DFT results

r²SCAN+rVV10 run on RbSbTe₂ (Fd3̄m, no. 227) finished: enthalpy of formation = -0.56 eV/atom
r²SCAN+rVV10 run on AgIn₄ (P4/mcc, no. 124) finished: enthalpy of formation = 0.00 eV/atom
r²SCAN+rVV10 run on gallium selenide (C2/m, no. 12) finished: enthalpy of formation = -0.60 eV/atom; vs lab value: GaSe (phase not stated): formation enthalpy = -146.4 kJ/mol, or -0.7587 eV/atom (298 K)
r²SCAN run on CsTlF₂ (R3̄m, no. 166) finished: enthalpy of formation = -2.33 eV/atom
r²SCAN run on YPO4 (Cmcm) finished: enthalpy of formation = -3.28 eV/atom
r²SCAN+rVV10 run on SnI2 (Pnma) finished: enthalpy of formation = -0.51 eV/atom; vs lab value: SnI2 (C2/m): formation enthalpy = -144 kJ/mol (at 298 K, from heats of solution)
r²SCAN run on Na2GeTeO6 (P-31c) finished: enthalpy of formation = -1.69 eV/atom
r²SCAN run on thallium tellurite (Cm, no. 8) finished: enthalpy of formation = -0.94 eV/atom
r²SCAN+rVV10 run on arsenic trioxide (I4̄3m, no. 217) finished: enthalpy of formation = -1.21 eV/atom; vs lab value: As2O3 (claudetite (monoclinic), P21/c): formation enthalpy = -655.67 kJ/mol (298 K)
r²SCAN run on CaMgB₄ (P6/mmm, no. 191) finished: enthalpy of formation = -0.18 eV/atom
r²SCAN run on Au₂Pb₃Bi (P4̄m2, no. 115) finished: enthalpy of formation = -0.04 eV/atom
r²SCAN run on InVO4 (I41/a) finished: enthalpy of formation = -2.23 eV/atom